Calculated properties

GGA-PBEsol gives Al2 Ga3 N1 P4 in R3m (remark: without LO-TO splitting) a maximum zone-center phonon frequency (no LO-TO splitting) of 584 cm⁻¹.
HSE predicts that Ag1 Au1 Cu2 Sn2 in I4mm (remark: without LO-TO splitting) has a maximum zone-center phonon frequency (no LO-TO splitting) of 170 cm⁻¹.
r²SCAN gives Cd1 Cu2 Se3 Sn1 Te1 in Cm (biaxially strained by -0.5% in the (010) plane) (remark: without LO-TO splitting) a maximum zone-center phonon frequency (no LO-TO splitting) of 222 cm⁻¹.
PET-OMAD-S (machine-learned potential) predicts that cubic dicalcium stannide in Fm-3m (remark: without LO-TO splitting) has a maximum zone-center phonon frequency (no LO-TO splitting) of 164 cm⁻¹.
GGA-PBEsol gives L12 AuCu3 (remark: without LO-TO splitting) a maximum zone-center phonon frequency (no LO-TO splitting) of 223 cm⁻¹.
r²SCAN gives Ag1 Nb1 Se3 in Cmcm (remark: without LO-TO splitting) a maximum zone-center phonon frequency (no LO-TO splitting) of 268 cm⁻¹.
HSE predicts that SrCaAu2Ga2 in P-3m1 (remark: without LO-TO splitting) has a maximum zone-center phonon frequency (no LO-TO splitting) of 205 cm⁻¹.
MACE-MPA-0 (machine-learned potential) predicts that Nb2 P3 in P-6m2 (remark: without LO-TO splitting) has a maximum zone-center phonon frequency (no LO-TO splitting) of 478 cm⁻¹.
PET-OMat-S+D3(BJ) (machine-learned potential) predicts that Ba1 Ca1 Cl1 P1 in R3m (remark: without LO-TO splitting) has a maximum zone-center phonon frequency (no LO-TO splitting) of 255 cm⁻¹.
GGA-PBEsol predicts that Cu1 Pd5 Ti2 in I4/mmm (biaxially strained by -2.4% in the (001) plane) (remark: without LO-TO splitting) has a maximum zone-center phonon frequency (no LO-TO splitting) of 263 cm⁻¹.
PET-MAD-S 1.6 (machine-learned potential) gives cubic perovskite BaMoO3 in Pm-3m (biaxially strained by +2.4% in the (001) plane) (remark: without LO-TO splitting) a maximum zone-center phonon frequency (no LO-TO splitting) of 542 cm⁻¹.
GGA-PBEsol gives Cd1 Mg2 O3 in P-3m1 (remark: without LO-TO splitting) a maximum zone-center phonon frequency (no LO-TO splitting) of 579 cm⁻¹.
HSE12s predicts that Ni2AuGa in P4/mmm (-2.4% biaxial strain in the (001) plane) (remark: without LO-TO splitting) has a maximum zone-center phonon frequency (no LO-TO splitting) of 248 cm⁻¹.
GGA-PBEsol predicts that Ni3 Pt1 in R-3m ([1-100], [0001] shear strain component = +3%) (remark: without LO-TO splitting) has a maximum zone-center phonon frequency (no LO-TO splitting) of 295 cm⁻¹.
r²SCAN gives C2 Ta1 Ti1 in R3m (remark: without LO-TO splitting) a maximum zone-center phonon frequency (no LO-TO splitting) of 723 cm⁻¹.
GGA-PBEsol gives F3 K1 Li2 in I4/mmm (remark: without LO-TO splitting) a maximum zone-center phonon frequency (no LO-TO splitting) of 481 cm⁻¹.
r²SCAN predicts that Ag1 As1 Cl6 Fr2 in Fm-3m (biaxially strained by +1.2% in the (001) plane) (remark: without LO-TO splitting) has a maximum zone-center phonon frequency (no LO-TO splitting) of 255 cm⁻¹.
Experiment gives BaSi2 (orthorhombic, Pnma) a highest zone-centre phonon of 486 cm⁻¹ (film, Raman microscopy). r²SCAN predicts that trigonal barium disilicide in P-3m1 (biaxially strained by +1.5% in the (10-10) plane) (remark: without LO-TO splitting) has a maximum zone-center phonon frequency (no LO-TO splitting) of 399 cm⁻¹.
HSE gives Al3 Ga2 In1 P6 in P3m1 (remark: without LO-TO splitting) a maximum zone-center phonon frequency (no LO-TO splitting) of 475 cm⁻¹.
r²SCAN gives W2V3 in Fmmm (on the lattice of Ta2V3) (remark: without LO-TO splitting) a maximum zone-center phonon frequency (no LO-TO splitting) of 244 cm⁻¹.
rVV10 predicts that Hf1 Se2 Sn1 Te2 in P3m1 (remark: without LO-TO splitting) has a maximum zone-center phonon frequency (no LO-TO splitting) of 201 cm⁻¹.
r²SCAN predicts that Ag2 Cu1 Ta1 Te4 in P-42m (remark: without LO-TO splitting) has a maximum zone-center phonon frequency (no LO-TO splitting) of 209 cm⁻¹.
rVV10 predicts that Ge1 S6 Sc2 Si1 in R3 (same cell size and shape as Sc2SiGeSe6) (remark: without LO-TO splitting) has a maximum zone-center phonon frequency (no LO-TO splitting) of 451 cm⁻¹.
PET-OMAD-S (machine-learned potential) gives In6GaPAs6 in R3m (remark: without LO-TO splitting) a maximum zone-center phonon frequency (no LO-TO splitting) of 311 cm⁻¹.